Calculated properties

According to SevenNet-0 (machine-learned potential), ordered AlSb0.75P0.25 in P-43m (P-43m order) has a volume per atom of 27.4 Å³ per atom.
According to LAK, HfN in P63/mmc (+2.4% uniaxial strain along [0001]) (remark: doubtful) has a Fermi velocity averaged over the Fermi surface of 5.129 10⁵ m/s.
At the PBEsol level, ordered Cs0.75Rb0.25Cl0.25I0.75 in R-3m (-2% biaxial strain in the (10-10) plane) shows a computed bandgap energy of 3.68 eV.
At the HSE06@PBE level, Cd2ZnS2Se in P3m1 shows a computed direct band gap of 1.433 eV.
At the PBEsol level, Ag3Sb in Pmm2 shows a volume per atom of 18.9 Å³ per atom. Experimentally, it has a volume of 18.93 Å³/atom (diffraction).
At the LDA level, Pb2Si3CGe4 in R3m shows an electronic density of states near the Fermi level (within about 0.2 eV) of 0.232 states/eV per atom.
At the HSE06 level, cubic perovskite SrZrO3 (at 4.5 GPa) shows a computed direct band gap of 5.300 eV.
At the WC level, CoNi3GeSi3 in Pm shows an electronic density of states near the Fermi level (within about 0.2 eV) of 0.295 states/eV per atom.
According to r2SCAN, hexagonal close-packed Al has a volume per atom of 16.0 Å³ per atom. Experiment gives Al (Fm-3m) a volume of 16.41 Å³/atom (diffraction).
According to r2SCAN, Heusler VMn2Al (remark: doubtful) has an electronic density of states near the Fermi level (within about 0.2 eV) of 0.601 states/eV per atom, a Fermi velocity averaged over the Fermi surface of 2.426 10⁵ m/s, a near-E_F spin polarization of -91.86 % and a highest spin magnetic moment among all atomic sites of 1.749 μB. As measured, VMn2Al (Fm-3m) has an ordered moment of 1.5 μB (for Mn, give or take 0.3, by neutron diffraction).
At the HSE06@PBE level, cubic perovskite CaHfO3 in Pm-3m shows a computed bandgap energy of 5.36 eV.
At the PBEsol level, Mg2ZnO3 in C2/m (-1% biaxial strain in the (001) plane) shows a softest optical mode frequency at q = 0 (negative if unstable) of 140.3 1/cm, a one-third of the trace of the high-frequency dielectric tensor of 3.757 and a directionally averaged long-wavelength refractive index of 1.938.
According to PBEsol, TaNb2P3 in P3m1 has a formation energy of -0.16 eV atom⁻¹.
According to PBEsol, CsH2PO4 in P21 (-2.4% biaxial strain in the (001) plane) has a softest optical mode frequency at q = 0 (negative if unstable) of 35.86 1/cm, a one-third of the trace of the high-frequency dielectric tensor of 2.481 and a directionally averaged long-wavelength refractive index of 1.575. In experiments on unstrained CsH2PO4 (P21/m), the refractive index is 1.508 (at 589 nm, least principal value, optical microscopy).
At the SevenNet-0 (machine-learned potential) level, MgSiN2 in R3m (+3% biaxial strain in the (0001) plane) (remark: without LO-TO splitting) shows a maximum zone-center phonon frequency (no LO-TO splitting) of 1038 1/cm. When unstrained MgSiN2 (wurtzite-derived orthorhombic, Pna21) is measured, the highest zone-centre phonon is 1026 cm⁻¹ (powder, Raman).
According to r2SCAN, C15 CaAl2 (at 1.5 GPa) has an electronic density of states near the Fermi level (within about 0.2 eV) of 0.421 states/eV per atom.
At the PBE level, PtSi in P213 shows a softest optical mode frequency at q = 0 (negative if unstable) of 52.12 1/cm.
At the PET-OMat-S (machine-learned potential) level, ordered W0.5Mo0.5N in P-3m1 (+2% biaxial strain in the (0001) plane) shows an energy relative to the unstrained structure of 15.96 meV atom⁻¹ and a direction-averaged in-plane stress σ_ip (positive for tension) of 12.01 GPa.
According to HSE06@PBE, ordered Sn0.25Si0.75O2 in Immm (-2% biaxial strain in the (001) plane) has a computed direct band gap of 5.777 eV.
At the PBE0 level, Hf3SSe5 in P3m1 shows a computed direct band gap of 2.706 eV.
According to r2SCAN, siderite (FeCO3) in R-3c (+2% biaxial strain in the (11-20) plane, other dimensions held) has an electronic density of states near the Fermi level (within about 0.2 eV) of 0.844 states/eV per atom, a near-E_F spin polarization of -100 % and a highest spin magnetic moment among all atomic sites of 3.681 μB. Experimentally, unstrained FeCO3 (calcite type, R-3c) has an ordered moment of 5 μB (for Fe, neutron diffraction).
At the PBE level, SrBiCuS3 in Cmcm shows a formation energy of -0.91 eV atom⁻¹.
At the LDA level, Ga7P2As5 in R3m (remark: doubtful: it includes the strain energy of another functional's geometry) shows a formation energy of -0.35 eV atom⁻¹.
At the r²SCAN+D4 level, ordered Cd0.5Hg0.5S in R3m (remark: without LO-TO splitting) shows a maximum zone-center phonon frequency (no LO-TO splitting) of 295 1/cm.
According to PBEsol, FeCoB2 in P21/m has a length of lattice vector a of 3.930 Å, a length of lattice vector b of 3.005 Å, a lattice constant c of 5.207 Å, a density of 7.369 g/cm3, a mean nearest-neighbour distance of 1.952 Å and a lattice angle β of the conventional cell of 90.70 degrees.
According to LDA, TiVI6 in P-31m has an electronic density of states near the Fermi level (within about 0.2 eV) of 0.747 states/eV per atom, a near-E_F spin polarization of 65.87 % and a highest spin magnetic moment among all atomic sites of 1.977 μB.
At the PBE+D3(BJ) level, WReSe4 in P-6m2 (at 0.5 GPa) shows a net magnetization of 0.05 μB/atom.
According to PBE+D3(BJ), SnPtS2Se2 in P2/m (remark: doubtful: the gap is so narrow that the bands may be inverted) has a directionally averaged hole effective mass (harmonic mean) of 0.269 m_0.
According to LDA, 8H-ZnS (at 4 GPa) has a volume per atom of 18.2 Å³ per atom. Experimentally, ZnS (8-layer polytype, P63mc) at ambient pressure has a volume of 19.71 Å³/atom (diffraction).
According to PBE, K2CuClBr2 in P3m1 has a computed direct band gap of 1.306 eV.
According to LDA, Pd2AuIn in Fm-3m has a formation energy of -0.42 eV atom⁻¹.
At the PBEsol level, FePI in Pmn21 shows a volume per atom of 17.4 Å³ per atom.